Task: estimate the DFT (PBE) result for K2NiF4-type CdCs2Cl4.
Answer: cell volume per atom 35.2 Å3/atom
As measured, CdCs2Cl4 (I4/mmm) has a volume of 33.36 Å³/atom (diffraction).

Q: What does SevenNet-0 (machine-learned potential) give for Ni4ThYB4C2 in Cmmm, #65?
A: The cell volume per atom is 11.3 Å3/atom.

Q: What does DFT (PBE) give for CoCu in C2/m?
A: The cell volume per atom is 11.4 Å3/atom.

Task: estimate the MACE-MPA-0 (machine-learned potential) result for ordered Hf0.5Ti0.5VO4 in Pm, #6.
Answer: cell volume per atom 17.9 Å3/atom

Task: estimate the PET-OMat-S (machine-learned potential) result for L1₀-ordered AgAu.
Answer: cell volume per atom 17.8 Å3/atom

Q: What does DFT (PBE) give for AlGa2PAs2 in Imm2, #44?
A: The cell volume per atom is 22.7 Å3/atom.

Q: What does DFT (PBEsol) give for HfZrN2 in Pmmn?
A: The cell volume per atom is 11.6 Å3/atom.

Task: estimate the rev-vdW-DF2 result for WMoO6 in Pmc21.
Answer: cell volume per atom 12.7 Å3/atom

Task: estimate the PBE+D3(BJ) result for WSSe in P3m1, #156.
Answer: cell volume per atom 18.6 Å3/atom

Task: estimate the PBE+SOC result for matlockite PbFCl.
Answer: cell volume per atom 21.1 Å3/atom
Experiment gives it a volume of 20.31 Å³/atom (diffraction).

Task: estimate the DFT (PBE) result for CuBiSeO in P4/nmm, #129.
Answer: cell volume per atom 17.8 Å3/atom

Task: estimate the SevenNet-l3i5+D3(BJ) (machine-learned potential) result for MoSTe in P6_3mc, #186.
Answer: cell volume per atom 20.5 Å3/atom

Task: estimate the DFT (PBEsol) result for ordered Si0.5Ge0.5 in Imm2, #44.
Answer: cell volume per atom 21.4 Å3/atom

Task: estimate the PET-MAD-S 1.6+D3(BJ) (machine-learned potential) result for BiSbTe3 in Cm, #8.
Answer: cell volume per atom 34.0 Å3/atom

Task: estimate the PET-MAD-S 1.6+D3(BJ) (machine-learned potential) result for ordered In1.5Ga0.5O3 in R3, #146.
Answer: cell volume per atom 11.8 Å3/atom

Q: What does SevenNet-l3i5 (machine-learned potential) give for ZrO2 in Pca2_1, #29?
A: The cell volume per atom is 11.8 Å3/atom.
Experimentally, it has a volume of 11.28 Å³/atom (diffraction).

Task: estimate the DFT (LDA) result for ordered Hf0.5Zr0.5SiO4 in I-4m2, #119.
Answer: cell volume per atom 10.6 Å3/atom

Q: What does MACE-MPA-0 (machine-learned potential) give for AgNbO3 in P4/mbm?
A: The cell volume per atom is 12.7 Å3/atom.
Experimentally, AgNbO3 (Pbcm) has a volume of 12.15 Å³/atom (292 K, diffraction).

Task: estimate the DFT (r2SCAN) result for ordered Hg0.6Zn0.4Te in Imm2, #44.
Answer: cell volume per atom 32.6 Å3/atom

Task: estimate the DFT (PBEsol) result for GaTi2 in P6_3/mmc, #194.
Answer: cell volume per atom 15.6 Å3/atom
Experimentally, it has a volume of 16.15 Å³/atom (diffraction).

Q: What does DFT (PBEsol) give for RuTiSr2O6 in P4/mmm, #123?
A: The cell volume per atom is 11.8 Å3/atom.

Task: estimate the DFT (PBEsol) result for zinc-blende HgSe.
Answer: cell volume per atom 29.0 Å3/atom
As measured, it has a volume of 28.15 Å³/atom (diffraction).

Task: estimate the PET-OMat-S (machine-learned potential) result for marcasite FeTe2 in Pnnm, #58.
Answer: cell volume per atom 21.3 Å3/atom
Experimentally, FeTe2 (Pnnm) has a volume of 21.44 Å³/atom (diffraction).

Task: estimate the vdW-DF2 result for Hf2In2O7 in C2/m, #12.
Answer: cell volume per atom 16.4 Å3/atom